Computed values

Co2NiAg (I4/mmm)
functional: LDA (VWN)
DOS within ~0.2 eV of E<sub>F</sub>: 1.338 states/eV per atom
Fermi velocity averaged over the Fermi surface: 2.501 10⁵ m/s
spin polarisation near the Fermi level: -77.00 %
largest single-site spin moment (m<sub>max</sub>): 1.683 μB

YTaO4 (P-4m2)
functional: DFT-r2SCAN
theoretical smallest valence-to-conduction band gap at the same k-point: 3.208 eV
measured: YTaO4 (C2/c): optical gap 5.0 eV (single crystal, absorption edge from Tauc plots of polarized transmittance)

AlN (F-43m, cubic), ε_[111] = +1.5%, uniaxial
functional: DFT-PBE
theoretical bandgap energy: 3.25 eV
measured: unstrained AlN (zincblende, F-43m): band gap 5.34 eV

AlTaS<sub>4</sub> (Cmmm, orthorhombic), ε_[100] = +1%, uniaxial
functional: revPBE
theoretical bandgap energy: 0.00 eV

Y<sub>6</sub>InGaN<sub>8</sub> (C2/m, monoclinic), ε_[010] = -0.8%, uniaxial
functional: DFT (LDA)
remark: doubtful
conduction-band effective mass: 0.32 m₀

hcp Rh, ε_[11-20] = +1.6%, uniaxial
functional: DFT-PBEsol
theoretical bandgap energy: 0.00 eV
measured: unstrained Rh (Fm-3m): band gap 0 eV (a metal, no gap)

BN, two-dimensional crystal, in-plane strain: +1.6%, biaxial
functional: PW91
remark: without LO-TO splitting
highest phonon wavenumber at q = 0 (without LO–TO splitting): 1259 cm-1

CdZn4Se5 (I-4m2), +0.8% uniaxial strain along [110]
functional: DFT-PBE
mean lateral strain ε<sub>lat</sub>: -0.294 %

Pb2SnTiO6 (Fm-3m)
functional: DFT-r2SCAN
hole conductivity effective mass (directional harmonic mean): 0.568 m₀

CoAl2O4 (Fd-3m), +1.2% biaxial strain in the (001) plane
functional: PBE+U
net magnetization: 0.00 Bohr magnetons per atom

Mn2OSe (I-4m2)
functional: DFT-r2SCAN
remark: not the ground state
net magnetization: 1.92 Bohr magnetons per atom

VNbMo<sub>2</sub> (P2/m, monoclinic)
functional: DFT-PBEsol
volume per atom: 15.2 Å^3/atom